First-principles data

## MgZnSn2O6 in R3
PBEsol results
E_f: -1.87 eV per atom

## Mg3PdCo8 in P-4m2, No. 115
revPBE results
remark: doubtful: it includes the strain energy of another functional's geometry
E_f: 0.05 eV per atom

## Ni2MnIn in Pm-3m, No. 221
SevenNet-0 (machine-learned potential) results
E_f: -0.09 eV per atom
experiment: Ni2MnIn (Fm-3m): formation enthalpy -97.99 kJ/mol, or -0.2539 eV/atom (298 K, direct reaction calorimetry)

## ordered ZrGe0.5Si0.5O4 in Cmm2, No. 35
PBE results
E_f: -2.57 eV per atom

## CsAgO in I4/mmm, started as I-4m2
PBEsol results
E_f: -0.82 eV per atom

## cubic cesium lead fluoride
PBEsol results
E_f: -2.50 eV per atom

## Ga3N2As in Imm2, No. 44
SCAN results
remark: doubtful: it includes the strain energy of another functional's geometry
E_f: -0.30 eV per atom

## Si3GeN4SeO in P1, No. 1, P1 order with 42% unlike pairs
PBEsol results
E_f: -1.05 eV per atom

## PbCdS2 in P-6m2
SCAN results
remark: doubtful: it includes the strain energy of another functional's geometry
E_f: -0.42 eV per atom

## Pt2GaBi in Pmmn, No. 59
rev-vdW-DF2 results
E_f: -0.32 eV per atom

## Ru2AlO4 in Fd-3m, No. 227
PBEsol results
E_f: -1.29 eV per atom

## ordered MgSn0.5Si0.25Ge0.25N2 in P1, No. 1
SevenNet-l3i5 (machine-learned potential) results
E_f: -0.59 eV per atom

## SnSiGeC in R3m, No. 160
LAK results
remark: doubtful: it includes the strain energy of another functional's geometry
E_f: 0.38 eV per atom

## δ3-molybdenum mononitride, started as P63mc
PW91 results
remark: doubtful: it includes the strain energy of another functional's geometry
E_f: -0.45 eV per atom
experiment: MoN (phase not stated): formation enthalpy -17 kcal/mol

## CuBr-IV in P4/nmm
LDA results
E_f: -0.43 eV per atom
experiment: CuBr (sphalerite, F-43m): formation enthalpy -104.6 kJ/mol

## NbTiC2 in P4/mmm
PET-MAD-S 1.6 (machine-learned potential) results
E_f: -0.90 eV per atom

## Ti3C2Ge in P63/mmc
PBEsol results
E_f: -0.94 eV per atom

## CuIn in Imma, No. 74
MACE-MPA-0 (machine-learned potential) results
E_f: 0.10 eV per atom

## cubic lanthanum scandate
rev-vdW-DF2 results
E_f: -3.60 eV per atom

## ordered PbZr0.5Ti0.5O3 in I4/m, No. 87
r2SCAN+rVV10 results
E_f: -2.67 eV per atom

## ordered Mg0.5Cd0.5Ga2O4 in F-43m, No. 216
LDA results
E_f: -2.34 eV per atom

## FeBi2SnO6 in Cm, No. 8
PBE results
remark: not the ground state
E_f: -1.17 eV per atom

## ZnTe (zinc telluride) in P6_3mc, No. 186
LAK results
remark: doubtful: it includes the strain energy of another functional's geometry
E_f: -0.58 eV per atom
experiment: ZnTe (F-43m): formation enthalpy -28.1 kcal/mol (298 K)

## hexagonal MnPtGa in P6_3/mmc, No. 194
AM05 results
remark: doubtful: it includes the strain energy of another functional's geometry
E_f: -0.39 eV per atom